{"compound": "HfY2S5", "space_group": "Pnma", "method": "r²SCAN", "magnetic moment [μB per atom]": 0.00}
{"compound": "Cu6La2Ba", "space_group": "P6/mmm", "method": "r²SCAN", "ρ [g/cc]": 6.77, "cohesive energy [eV atom⁻¹]": 3.79, "D(E_F) [per eV per atom]": 0.584}
{"compound": "crystal of SnS with sodium doping of 10^19.72 per cm³, thermally annealed at 250 °C following 700 °C growth at anion share 1 under hydrogen at 10^−2 bar", "method": "VASP (PBEsol with hybrid band edges)", "remark": "hydrogen from H2 or its compound with the anion, whichever gives it the lower chemical potential", "log₁₀ of the free-hole density n_h in cm⁻³": 19.97, "log₁₀ of the concentration of compensating charges in cm⁻³": 15.05, "supersaturation expressed as a chemical potential difference [eV]": -0.340}
{"compound": "Pt on 3-plane AlP on GaP(110)", "method": "Our DFT code (LDA)", "Φ_Bn [eV]": 1.71, "log₁₀ of the areal density of midgap states [per eV and cm²]": 13.24, "work of separation W_sep [J/m2]": 2.20}
{"compound": "LaNi3", "space_group": "R-3m", "method": "r²SCAN", "ΔE_f [eV atom⁻¹]": -0.26, "measured": "formation enthalpy = -84.1 kJ/mol"}
{"compound": "La2Os", "space_group": "Pnnm", "method": "GGA-PBE", "ρ [g/cc]": 7.86, "decomposition energy (negative if stable) [meV atom⁻¹]": 55, "cohesive energy [eV atom⁻¹]": 5.72, "D(E_F) [per eV per atom]": 0.36}
{"compound": "CuTlO", "space_group": "I-4m2", "method": "HSE", "theoretical lowest direct bandgap [eV]": 1.57}
{"compound": "Hg2SrF6", "space_group": "P-3m1", "method": "r²SCAN", "ΔE_f [eV atom⁻¹]": -2.48}
{"compound": "Bi2YO4I", "space_group": "P4/mmm", "method": "r2SCAN+rVV10", "ΔE_f [eV atom⁻¹]": -2.15}
{"compound": "La3Mg3Ni2Au", "space_group": "P-6", "method": "r²SCAN", "ΔE_f [eV atom⁻¹]": -0.38}
{"compound": "Er2Se2S", "space_group": "Immm", "method": "r2SCAN+rVV10", "mean atomic volume [Å³ per atom]": 26.5}
{"compound": "Pd2RaP2", "space_group": "P4/nmm", "system": "(101) facet", "method": "r²SCAN", "surface formation energy [J/m2]": 0.54}
{"compound": "beta-dicalcium silicate", "space_group": "P2_1/c", "method": "r²SCAN", "mean atomic volume [Å³ per atom]": 12.3, "measured": "volume = 12.32 Å³/atom (diffraction)"}
{"compound": "BiZr4Y", "space_group": "Cmcm", "method": "r²SCAN", "mean atomic volume [Å³ per atom]": 25.2}
{"compound": "BiTlCl6", "space_group": "C2/m", "system": "(100) facet", "method": "band alignment in G0W0 (on r2SCAN's bands)", "E_vac − E_VBM at the G0W0 level [eV]": 8.87, "EA (G0W0, most stable surface) [eV]": 5.76}
{"compound": "AcSrH5", "space_group": "I4_1md", "method": "r²SCAN", "magnetic moment [μB per atom]": 0.00}